Calculated properties

Rb3AgO2 (R-3c) was studied in SevenNet-0 (machine-learned potential) (remark: without LO-TO splitting), where its highest phonon wavenumber at q = 0 (without LO–TO splitting) equals 490 1/cm.
YGa2N3 (Immm) was studied in DFT-PBEsol (remark: without LO-TO splitting), where its highest phonon wavenumber at q = 0 (without LO–TO splitting) equals 594 1/cm.
In4P3As (R3m) was studied in DFT-PBEsol (remark: doubtful: the gap is so narrow that the bands may be inverted), where its harmonic mean of the directional hole effective masses equals 0.057 m0.
Within DFT-PBE, In2Ga4PAs5 (Pm) (+2.4% biaxial strain in the (001) plane) is found to have a unit-cell parameter a of 7.356 Å, a b of 4.242 Å, a lattice constant c of 10.02 Å, a volumetric mass density of 4.857 g/cm^3, a mean NN distance of 2.502 Å and a shortest center-to-vertex distance in the As coordination polyhedron of 2.488 Å.
Within optB88-vdW, SnReS4 (P-6m2) (-1.5% uniaxial strain along [1-100]) is found to have an electronic DOS in a window of about ±0.2 eV centered on the Fermi energy of 0.367 states/eV per atom.
orthorhombic magnesium germanium nitride ((001) biaxial strain, ε = -0.75%) was studied in DFT-PBE, where its unit-cell parameter a equals 5.508 Å, its b equals 6.609 Å, its lattice constant c equals 5.246 Å, its volumetric mass density equals 4.346 g/cm^3, its mean NN distance equals 1.922 Å and its shortest center-to-vertex distance in the Ge coordination polyhedron equals 1.866 Å. Measurements on MgGeN2 (wurtzite-derived orthorhombic, Pna21) find a = 5.494, b = 6.611, c = 5.166 Å (powder, on the paper's own axes). Measurements on unstrained MgGeN2 (Pna21) find a density of 4.41 g/cm³ (X-ray density, X-ray powder diffraction).
Within DFT-PBE, LiZn3B (P6/mmm) (under an applied pressure of 3 GPa) (remark: doubtful) is found to have an electronic DOS in a window of about ±0.2 eV centered on the Fermi energy of 0.240 states/eV per atom.
Within r²SCAN+SOC, LiCaPb (P-6m2) is found to have a volume per atom of 25.5 Å^3/atom. In the lab, it shows a volume of 25.73 Å³/atom (293 K, diffraction).
Within WC, Ti3V3GeSi2 (P-62m) is found to have an electronic DOS in a window of about ±0.2 eV centered on the Fermi energy of 1.073 states/eV per atom, a spin polarisation near the Fermi level of 37.89 % and a maximum atom-resolved spin moment of 0.404 μ_B.
Within PBE+D3(BJ), BiIn2SbTe6 (R3m) ((001) biaxial strain, ε = -2%) is found to have a unit-cell parameter a of 4.225 Å, a lattice constant c of 60.09 Å, a volumetric mass density of 7.113 g/cm^3, a mean NN distance of 2.977 Å, a shortest center-to-vertex distance in the In coordination polyhedron of 2.890 Å and a longest In bond length in the first coordination shell of 3.091 Å.
Within PET-OMAD-S (machine-learned potential), MgSnN2 (P3m1) (remark: without LO-TO splitting) is found to have a highest phonon wavenumber at q = 0 (without LO–TO splitting) of 658 1/cm.
Within Stillinger-Weber (force field), Cd2SSe (P-4m2) is found to have a bulk modulus of 57 GPa.